CdCu$_{2}$GeSe$_{3}$S (No. 8) / HSE06, with r²SCAN's spin-orbit correction / calculated bandgap of the PV cell absorber: 1.03 eV
ordered Ga$_{0.2}$Al$_{0.8}$Sb (No. 44) / HSE06, with r²SCAN's spin-orbit correction / calculated bandgap of the PV cell absorber: 1.39 eV; vs measured: Ga0.2Al0.8Sb (alloy, F-43m): band gap = 1.49 eV (300 K, cast ingot, p-type 8.6e17 to 2.8e18 cm-3, optical)
ZnBe2Te3 (Cc), light: lamp, lifetime: 1, gap: HSE06, bands: semilocal, shift: -0.24 / HSE06, with r²SCAN's spin-orbit correction and a shift set by hand (remark: with an input set by hand) / calculated bandgap of the PV cell absorber: 2.25 eV
GaSr$_{2}$LiAs$_{2}$F$_{2}$ (No. 115) / HSE06, with r²SCAN's spin-orbit correction / calculated bandgap of the PV cell absorber: 1.54 eV
ordered CuIn$_{0.5}$Ga$_{0.5}$S$_{2}$ (No. 121) / HSE06, with r²SCAN's spin-orbit correction / calculated bandgap of the PV cell absorber: 1.45 eV
SiAs$_{4}$Se$_{8}$ (No. 216) / HSE06, with r²SCAN's spin-orbit correction / calculated bandgap of the PV cell absorber: 0.99 eV
GaInS$_{3}$ (No. 36) / HSE06, with r²SCAN's spin-orbit correction / calculated bandgap of the PV cell absorber: 2.86 eV; vs measured: GaInS3 (P61): band gap = 2.73 eV (imaging spectroscopic ellipsometry)
GeP2S6 (R3), light: sun, lifetime: 1, gap: G0W0, bands: semilocal / G₀W₀@r²SCAN, with r²SCAN's spin-orbit correction / calculated bandgap of the PV cell absorber: 1.97 eV
AsS5Br (P1) / HSE06, with r²SCAN's spin-orbit correction / calculated bandgap of the PV cell absorber: 2.88 eV
SrSiN$_{2}$ (No. 14) / HSE06, with r²SCAN's spin-orbit correction / calculated bandgap of the PV cell absorber: 4.07 eV; vs measured: optical gap = 4.2 eV (roughly, at an unstated temperature)
K$_{2}$SiAs$_{2}$ (No. 72), light: lamp, lifetime: 1, gap: HSE06, bands: semilocal, electron mobility: 500, hole mobility: 500 / HSE06, with r²SCAN's spin-orbit correction (remark: with an input set by hand) / calculated bandgap of the PV cell absorber: 1.70 eV
Si$_{3}$As$_{4}$ (No. 215), light: lamp, lifetime: 1, gap: HSE06, bands: semilocal, shift: 0.21 / HSE06, with r²SCAN's spin-orbit correction and a shift set by hand (remark: with an input set by hand) / calculated bandgap of the PV cell absorber: 1.09 eV